Task: estimate the r2SCAN result for the hafnium zirconium niobium nitride Hf$_2$ZrNbN$_4$ (space group Cmmm, No. 65) (-3% [001] uniaxial strain).
Answer: volume 11.3 Å³ per atom

Q: What does BLYP give for cubic PTO (space group Pm$\bar{3}$m, No. 221)?
A: The volume is 12.9 Å³ per atom.
Measurements on PbTiO3 (P4mm) find a volume of 12.68 Å³/atom (298 K, diffraction).